- SrLa2O4 in #227, substitutional S on the O site, sublattice concentration 1/16: HISS calculated largest gap near E_F 5.085 eV, calculated gap between the highest occupied and lowest unoccupied levels 5.085 eV
- YBiO2F2 in #115: HSE calculated largest gap near E_F 3.280 eV, calculated gap between the highest occupied and lowest unoccupied levels 3.280 eV
- tavorite LiNiSO4F: B1WC calculated largest gap near E_F 4.488 eV, calculated gap between the highest occupied and lowest unoccupied levels 4.488 eV, largest atomic spin magnetic moment 1.735 Bohr magnetons
- RbAgO2 in #63, substitutional Cl on the O site, sublattice concentration 1/16: r²SCAN+D4 calculated largest gap near E_F 0.620 eV, calculated gap between the highest occupied and lowest unoccupied levels 0.620 eV
- scheelite-type barium molybdate(VI), substitutional Li on the Mo site, sublattice concentration 1/8: RS-DDH (remark: doubtful) calculated largest gap near E_F 2.546 eV [observed: undoped BaMoO4 (I41/a): band gap = 4.43 eV (Urbach fit of absorption edge)]
- FrNa2P in #59, substitutional Sb on the P site, sublattice concentration 1/8: HISS calculated largest gap near E_F 0.867 eV, calculated gap between the highest occupied and lowest unoccupied levels 0.867 eV
- ScZn2BiO6 in #146: HSE (remark: doubtful) calculated largest gap near E_F 2.922 eV
- ScIn2AlO6 in C2/m: HSE calculated largest gap near E_F 3.244 eV, calculated gap between the highest occupied and lowest unoccupied levels 3.244 eV
- La4N2Se3 in C2/c, Sb substituting for Se (14-fold site), 1 in 12: AM05 calculated largest gap near E_F 0.913 eV, calculated gap between the highest occupied and lowest unoccupied levels 0.029 eV
- Mg2Zn4S3Se3 in #8: DFT-LDA calculated largest gap near E_F 1.579 eV, calculated gap between the highest occupied and lowest unoccupied levels 1.579 eV
- Li2MnSnSe4 in #82, substitutional Ag on the Mn site, sublattice concentration 1/4: CAM-B3LYP calculated largest gap near E_F 2.411 eV, calculated gap between the highest occupied and lowest unoccupied levels 0.000 eV, largest atomic spin magnetic moment 4.503 Bohr magnetons [observed: undoped Li2MnSnSe4 (orthorhombic): band gap = 2.03 eV]
- InAlN2 in #160, substitutional C on the N site (next to 1 Al and 3 In), sublattice concentration 1/16: HSE calculated largest gap near E_F 0.874 eV, calculated gap between the highest occupied and lowest unoccupied levels 0.000 eV [observed: Al0.5In0.5N (alloy, wurtzite, P63mc): optical gap = 2.56 eV (film, sputtered on sapphire, degenerate n-type 10^20-10^21 cm-3, Burstein-Moss shifted)]